DFT results

CuInSiGeO6 (R3) / HISS / atomic volume: 9 A^3/atom
BaCuO2 (Cmcm) / r²SCAN+D3(BJ) / E_form: -1.9 eV/atom
SrCa5Sb3At3 (Cm), P = 6 GPa / PBEsol (remark: without LO-TO splitting) / highest phonon wavenumber at q = 0 (without LO–TO splitting): 229 1/cm
YZr2Rh (P4mm) / r2SCAN / E_form: -0.4 eV/atom
KAg2PSe4 (I-42m), on the lattice of KAg2PS4 / HSE06 / calculated minimum direct band gap: 1.895 eV
ZrSn3S7Se (P3m1) / AK13 / direction-averaged hole mass m_h (harmonic mean): 0.710 m0
Zr5Nb (C2/m) / MACE-MPA-0 (machine-learned potential) / E_form: 0.1 eV/atom
ZrGa2 (P6/mmm) / rSCAN / atomic volume: 18 A^3/atom; vs experimental value: ZrGa2 (Cmmm): volume = 17.69 Å³/atom (diffraction)